DFT results

With LDA (VWN), we obtain for YNi5 in P6/mmm (remark: doubtful: the smearing may have much effect on the result) a largest local magnetic moment (spin contribution) of 0.000 μB. With PBE, we obtain for BiCrO3 in P4mm (P = 6 GPa) a largest local magnetic moment (spin contribution) of 2.570 μB. Experiment gives BiCrO3 (monoclinic distorted perovskite, C2/c) at ambient pressure an ordered moment of 2.55 μB (powder, for Cr, neutron diffraction). Calculations on ordered CoW0.5Mo0.5O4 in P2 (uniaxially strained by -1.2% along [100]) with PBEsol+U yield a largest local magnetic moment (spin contribution) of 2.697 μB. Calculations on a sheet of CoCl2 (+1.2% biaxial strain in its plane) with LDA yield a largest local magnetic moment (spin contribution) of 2.408 μB, a strain energy of 1.918 meV per atom and an avg. in-plane σ_2D (tension > 0) of 0.781 N/m.